| formula | space group | system | method | remark | result | expt. |
|---|---|---|---|---|---|---|
| GaNi₄Sc₂Ge₃ | P-4m2 | Ga-site Cd, 1/4 substitution | r2SCAN | - | cell length a 3.874 Å; unit-cell edge length c 9.927 Å; mean dopant-site bond length (CN = 4) 2.518 Å; per-atom volume change ΔV/V0 1.161 % | - |
| HfZr3C2S2 | P3m1 | Se substituting for S (next to 3 Hf and 3 Zr), 1 in 8 | r2SCAN | - | cell length a 3.421 Å; unit-cell edge length c 12.20 Å; mean dopant-site bond length (CN = 6) 2.727 Å; per-atom volume change ΔV/V0 0.851 % | - |
| BiSnIn₃ | C2/m | - | PBEsol | doubtful: the k-mesh, or the interpolation on it, may be too coarse | cell length a 11.43 Å; cell parameter along the b axis 4.468 Å; unit-cell edge length c 10.64 Å | - |
| Zn₂CaO₃ | P3m1 | Zn-site Fe (site 2 of 2), 1/8 substitution | r2SCAN | - | cell length a 3.381 Å; unit-cell edge length c 8.313 Å; mean dopant-site bond length (CN = 4) 1.994 Å; per-atom volume change ΔV/V0 0.564 % | - |
| PbMo₃Nb₃Si | R3 | - | r2SCAN | - | cell length a 7.239 Å; unit-cell edge length c 8.883 Å; mass density 9.910 g cm⁻³; mean nearest-neighbour distance 2.567 Å; mean nearest-neighbour (NN) distance of silicon for a coordination number of 12 2.843 Å | - |
| AlGaPt₂Sr₂ | C2/c | - | PBEsol | - | cell length a 8.762 Å; cell parameter along the b axis 14.23 Å; unit-cell edge length c 6.173 Å | - |
| NiRuTi₂Ge₂ | Pmn2₁ | - | r2SCAN | - | cell length a 3.820 Å; cell parameter along the b axis 6.288 Å; unit-cell edge length c 7.251 Å | - |
| TaLa₂N₃O | Immm | - | r2SCAN | - | cell length a 3.986 Å; cell parameter along the b axis 4.062 Å; unit-cell edge length c 12.84 Å | - |
| HgCdTe₂ | Cm | - | PBEsol | - | cell length a 7.965 Å; cell parameter along the b axis 4.607 Å; unit-cell edge length c 15.09 Å; mass density 6.818 g cm⁻³; mean nearest-neighbour distance 2.820 Å; mean nearest-neighbour (NN) distance of cadmium for a coordination number of 4 2.819 Å | - |
| Ge₆S₃Se₂Te | Cm | Se-site Cl (site 2 of 2), 1/6 substitution | PBEsol | - | cell length a 12.73 Å; cell parameter along the b axis 3.879 Å; unit-cell edge length c 11.30 Å; mean dopant-site bond length (CN = 6) 2.884 Å; per-atom volume change ΔV/V0 -0.107 % | - |
| Hg₆SSe₂Te₃ | P1 | Te-site Sb (site 1 of 3), 1/9 substitution | r2SCAN | - | cell length a 4.437 Å; cell parameter along the b axis 8.933 Å; unit-cell edge length c 10.08 Å; mean dopant-site bond length (CN = 4) 2.715 Å; per-atom volume change ΔV/V0 -0.342 % | - |
| LiRbCl₂ | P4/nmm | Cl-site Br (4-fold site), Br doping level: 12.5% | HSE06 | - | cell length a 4.843 Å; unit-cell edge length c 9.293 Å; mean dopant-site bond length (CN = 4) 2.632 Å; per-atom volume change ΔV/V0 2.797 % | - |
| Al₃In₃PAs₅ | R3 | Al-site Sn (site 3 of 3), 1/6 substitution | r2SCAN | - | cell length a 7.237 Å; unit-cell edge length c 20.45 Å; mean dopant-site bond length (CN = 4) 2.721 Å; per-atom volume change ΔV/V0 2.570 % | - |
| wurtzite-derived WZn₃N₄ | - | - | r2SCAN | - | cell length a 6.514 Å; cell parameter along the b axis 5.635 Å; unit-cell edge length c 5.308 Å | a = 6.56, b = 5.681, c = 5.324 Å (synchrotron powder XRD, on the paper's own axes) |
| Ag₅Sc₄Mg | P4/mmm | Sc-site Zr (site 2 of 2), 1/16 substitution | r2SCAN | - | cell length a 3.394 Å; unit-cell edge length c 17.05 Å; mean dopant-site bond length (CN = 8) 2.945 Å; per-atom volume change ΔV/V0 0.178 % | - |
| Ba2SrIn | I-4 | - | PBEsol | - | cell length a 14.07 Å; unit-cell edge length c 7.352 Å; mass density 4.356 g cm⁻³; mean nearest-neighbour distance 3.515 Å; smallest interatomic separation 3.496 Å | - |
| tetragonal pentamolybdenum trisilicide | - | Mo-site vanadium (6-fold site), V doping level: 5% | r2SCAN | - | cell length a 9.639 Å; unit-cell edge length c 4.865 Å; mean dopant-site bond length (CN = 6) 2.493 Å; per-atom volume change ΔV/V0 -0.644 % | - |
| In3Ga2As4Sb | Cm | - | r2SCAN | - | cell length a 7.360 Å; cell parameter along the b axis 4.272 Å; unit-cell edge length c 17.65 Å; mass density 5.469 g cm⁻³; mean nearest-neighbour distance 2.565 Å; mean nearest-neighbour (NN) distance of arsenic for a coordination number of 4 2.581 Å | - |
| GaRbBr₆ | P1 | - | PBEsol | - | cell length a 6.374 Å; cell parameter along the b axis 6.749 Å; unit-cell edge length c 7.365 Å | - |
| V5Co | Cmmm | - | r2SCAN | - | cell length a 2.945 Å; cell parameter along the b axis 12.33 Å; unit-cell edge length c 4.149 Å | - |
| CoIr₉Ru₂ | P4/mmm | Co-site Rh, 1/4 substitution | PBEsol | - | cell length a 3.798 Å; unit-cell edge length c 11.39 Å; mean dopant-site bond length (CN = 12) 2.696 Å; per-atom volume change ΔV/V0 0.477 % | - |
| AlCuNb | I4mm | - | r2SCAN | - | cell length a 2.885 Å; unit-cell edge length c 10.59 Å | - |
| Ga₂PSb | P1 | - | r2SCAN | - | cell length a 4.094 Å; cell parameter along the b axis 7.066 Å; unit-cell edge length c 7.100 Å | - |
| Hf₂N₂O | I4/mmm | - | r2SCAN | - | cell length a 3.981 Å; unit-cell edge length c 10.82 Å | - |